| formula | symmetry | case | functional | remark | result | experiment |
|---|---|---|---|---|---|---|
| TaNbCN | Pmm2 | - | PW91 | - | density of states within about 0.2 eV of the Fermi level 0.548 states/eV per atom; mean Fermi velocity 3.670 10⁵ m/s | - |
| cadmium silicon arsenide | R3m, No. 160 | - | SCAN | - | density of states within about 0.2 eV of the Fermi level 0.254 states/eV per atom | - |
| platinum silicide | Pm-3m, No. 221 | lattice fixed to that of CoSi | GGA-PBE | - | density of states within about 0.2 eV of the Fermi level 0.221 states/eV per atom; mean Fermi velocity 11.82 10⁵ m/s; shear modulus (Hill average) 76.42 GPa; Young's modulus (Hill average) 220.9 GPa; elastic constant C11 684.0 GPa; elastic constant C12 671.5 GPa | - |
| WSSe | - | sheet, on the lattice of PtSSe | r²SCAN | doubtful | density of states within about 0.2 eV of the Fermi level 0.469 states/eV per atom | - |
| Mo1 S2 Se2 Ti1 | P3m1, No. 156 | - | r2SCAN+rVV10 | doubtful | density of states within about 0.2 eV of the Fermi level 0.180 states/eV per atom | - |
| HgSnBi2 | R3m | - | GGA-PBE | - | density of states within about 0.2 eV of the Fermi level 0.281 states/eV per atom; mean Fermi velocity 5.159 10⁵ m/s | - |
| L10 NiFe | P4/mmm | -3% biaxial strain in the (001) plane | GGA-PBEsol | - | density of states within about 0.2 eV of the Fermi level 0.684 states/eV per atom; mean Fermi velocity 4.263 10⁵ m/s; spin polarisation near the Fermi level -21.23 %; largest spin moment on one atom 2.393 μB; energy relative to the unstrained cell 19.22 meV/atom; mean in-plane stress, positive in tension -10.26 GPa | unstrained NiFe (alloy, Fm-3m): ordered moment = 2.6 μB (for Fe, neutron diffuse scattering) |
| InGaTe2 (indium gallium telluride) | C2/m, No. 12 | - | GGA-PBE | doubtful: it relaxed to a cell whose proportions differ from the given one's by over 8% | density of states within about 0.2 eV of the Fermi level 0.458 states/eV per atom; mean Fermi velocity 8.215 10⁵ m/s | - |
| MnGaGe (manganese gallium germanide) | P4/nmm, No. 129 | - | RPBE | - | density of states within about 0.2 eV of the Fermi level 0.528 states/eV per atom; spin polarisation near the Fermi level 10.46 %; largest spin moment on one atom 2.228 μB | ordered moment = 1.66 μB (Cu2Sb type, for Mn, M(I) site) |
| intermetallic IrCuAl3 | P3m1, No. 156 | - | LAK | - | density of states within about 0.2 eV of the Fermi level 0.188 states/eV per atom | - |
| As1 B2 Ga2 Sb3 | Pm, No. 6 | - | r²SCAN | - | density of states within about 0.2 eV of the Fermi level 0.084 states/eV per atom | - |
| TaNb3C2N2 | I4/mmm | -1.5% biaxial strain in the (001) plane | GGA-PBEsol | - | density of states within about 0.2 eV of the Fermi level 0.388 states/eV per atom; mean in-plane stress, positive in tension -13.52 GPa | - |
| HfCoIr2Si4 (hafnium cobalt iridium silicide) | Pm, No. 6 | - | MS2 | - | density of states within about 0.2 eV of the Fermi level 0.347 states/eV per atom | - |
| intermetallic Ca3Sr | Pm-3m, No. 221 | - | optB88-vdW | doubtful | density of states within about 0.2 eV of the Fermi level 1.259 states/eV per atom; mean Fermi velocity 3.337 10⁵ m/s | - |
| CrVO3 (chromium vanadium oxide) | R3c, No. 161 | under +3% shear between [1-100] and [11-20] | GGA-PBE | - | density of states within about 0.2 eV of the Fermi level 0.499 states/eV per atom; spin polarisation near the Fermi level -100 %; largest spin moment on one atom 2.102 μB; energy relative to the unstrained cell 2.347 meV/atom; shear stress 2.532 GPa | - |
| Pb2HfNbO6 (lead hafnium niobium oxide) | Fm-3m, No. 225 | - | r²SCAN | - | density of states within about 0.2 eV of the Fermi level 0.430 states/eV per atom | - |
| L10 iron platinum | P4/mmm, No. 123 | (001) biaxial strain, ε_∥ = +1.5%, ε_⊥ = 0 | LDA (VWN) | - | density of states within about 0.2 eV of the Fermi level 0.705 states/eV per atom; mean Fermi velocity 4.791 10⁵ m/s; spin polarisation near the Fermi level -37.22 %; largest spin moment on one atom 2.884 μB | FePt (P4/mmm): ordered moment = 2.8 μB (for Fe, by neutron diffraction, on a bulk sample) |
| Ta2Nb3C5 (tantalum niobium carbide) | P-6m2, No. 187 | - | GGA-PBEsol | - | density of states within about 0.2 eV of the Fermi level 0.789 states/eV per atom | - |
| intermetallic PdAuBi8 | C222, No. 21 | -2.25% [010] uniaxial strain | GGA-PBEsol | - | density of states within about 0.2 eV of the Fermi level 0.569 states/eV per atom; energy relative to the unstrained cell 2.498 meV/atom; uniaxial stress, positive in tension -1.108 GPa | - |
| C1 N1 Nb1 Ti1 | R3m, No. 160 | - | LAK | - | density of states within about 0.2 eV of the Fermi level 0.339 states/eV per atom | - |
| C2 Ge2 Si3 Sn1 | Cm, No. 8 | -2% [100] uniaxial strain | GGA-PBE | - | density of states within about 0.2 eV of the Fermi level 0.090 states/eV per atom; energy relative to the unstrained cell 4.905 meV/atom; uniaxial stress, positive in tension -4.507 GPa | - |
| TaNbS4 (tantalum niobium sulfide) | P-6m2, No. 187 | under biaxial strain of +2.4% in the (0001) plane | TPSS | - | density of states within about 0.2 eV of the Fermi level 0.914 states/eV per atom | - |
| MnNi2P | Fm-3m | - | GGA-PBEsol | - | density of states within about 0.2 eV of the Fermi level 0.603 states/eV per atom; mean Fermi velocity 3.902 10⁵ m/s; spin polarisation near the Fermi level 5.26 %; largest spin moment on one atom 3.198 μB | - |
| zirconium dihydride | Fm-3m, No. 225 | lattice fixed to that of TiH2 | DFT-LDA | - | density of states within about 0.2 eV of the Fermi level 0.354 states/eV per atom; mean Fermi velocity 3.197 10⁵ m/s; elastic constant C11 243.1 GPa; elastic constant C12 438.6 GPa; elastic constant C44 -96.38 GPa | - |